- Sb2Se2Te, sheet, +2.25% biaxial strain in its plane: DFT (PBEsol) (remark: doubtful: the k-points may have missed a band edge, or a crossing of bands) calculated smallest direct gap 0.937 eV
- tetragonal Pb2SnTi3O9 [P4/mmm]: DFT (PBE) hole mass (harmonic mean over directions) 0.452 m_e
- hexagonal LiIO3, uniaxially strained by +2% along [0001]: DFT (LDA) calculated band gap 2.62 eV; vs lab value: unstrained LiIO3 (P63): band gap 4.43 eV (experimental indirect gap at room temperature)
- monoclinic Cs3Mn8O17 [C2/m]: PBE+U calculated gap between filled and empty bands at the mesh's k-points, which can be wider than the band gap (0 if under 0.1 eV) 0.00 eV
- orthorhombic TiGeSi2O8 [Immm], +2% equibiaxial strain in (100), other strain components zero: DFT (r2SCAN) mean electron mass 1.08 m_e
- rhombohedral SnGe [R-3m], -1.5% equibiaxial strain in (0001): DFT (LDA) (remark: doubtful: the k-mesh, or the interpolation on it, may be too coarse) density of states within about 0.2 eV of the Fermi level 0.050 states/eV per atom
- NiIr2 [Immm]: DFT (r2SCAN) density 18.71 g/cm³, mean distance to the nearest neighbour 2.609 Å, lattice constant a 2.708 Å, lattice constant b 3.693 Å, lattice constant c 7.865 Å, mean distance from the Ir site to its 12 nearest neighbours 2.648 Å
- monoclinic NaScBi2Sb2 [Pm]: DFT (PBEsol) energy of formation -0.34 eV/atom
- triclinic La2FeCoO6 [P-1], uniaxially strained by +4.5% along [100]: DFT (PBEsol) lattice constant a 5.618 Å, lattice constant b 5.396 Å, lattice constant c 5.416 Å, density 7.130 g/cm³, mean distance to the nearest neighbour 2.010 Å, shortest distance from O to its first shell of neighbours 1.890 Å
- orthorhombic Nb2O5 [Pmmn], uniaxial [001] strain of +2%, laterally clamped: DFT (PBEsol) energy relative to the unstrained cell 3.792 meV/atom, uniaxial stress, positive in tension 4.006 GPa
- rhombohedral InGaS2 [R3m]: GW (G₀W₀@PBE) calculated smallest direct gap 1.870 eV
- orthorhombic Ga2AlN3 [Imm2], uniaxially strained by +1% along [010]: PET-OMat-S (machine-learned potential) volume 11.4 Å³/atom